Calculated properties

formula  symmetry  case  functional  remark  average electron effective mass [mₑ]  lab value
caesium hexafluoroosmate(V) (CsOsF6)  #166  +1% uniaxial strain along [1-100]  OFR2  doubtful  5.83  -
zinc-blende CdSe  F-43m  +1.5% uniaxial strain along [111]  GLLB-SC  -  0.09  CdSe (F-43m): electron mass = 0.119 m_e (film, doped, 10.5 nm, 4.2 K, cyclotron resonance)